DFT results

compound & space group & case & method & result & measured \\
\hline
cubic ScMgNiIn & F-43m & - & hybrid DFT (HSE06) & computed band gap 0.0 eV & - \\
cubic HfPtZn2 & Fm-3m & - & DFT (r2SCAN) & average volume per atom 15 Å³/atom & - \\
monoclinic GdBiFe2O6 & P2_1/m & - & hybrid DFT (HSE06) & computed smallest direct band-gap energy Eg,dir 3.27 eV; computed band gap with SOC 3.14 eV & GdBiFe2O6 (alloy, Pnma): band gap = 1.8 eV (UV-vis absorption) \\
orthorhombic Cu2In5O4Cl4 & Pmmn & (001) surface & DFT (r2SCAN) & specific surface energy 0.0 J/m² & - \\